DFT results

Li2PbTeO6 [R3] by GW (G0W0@PBE) → computed energy gap 1.92 eV
ScGe₂SbTe₅ [P3m1], -0.75% (0001) biaxial strain by HSE03 → computed energy gap 0.59 eV
MoSeTe, ultrathin sheet by r2SCAN+rVV10 → computed energy gap 1.47 eV
ordered Hf₀.₅Zr₀.₅O₂ [P4̄m2], +1% (001) biaxial strain by HSE06@PBE → computed energy gap 6.08 eV
ordered SnS₁.₂₅Se₀.₇₅ [Cm], ordered Cm structure with 33% unlike-atom pairs by HSE06@PBE → computed energy gap 1.26 eV; vs experiment: SnS1.25Se0.75 (alloy, P-3m1): optical gap 1.71 eV (300 K, piezoreflectance)
zircon-type gadolinium vanadate, -2% (001) biaxial strain by PBE → computed energy gap 2.84 eV
Sr₃GeS [P3m1], +2% (0001) biaxial strain by AM05 → computed energy gap 0.28 eV
InCo₂ZrSc [Cmmm], at 7.5 GPa by LDA → computed energy gap 0.00 eV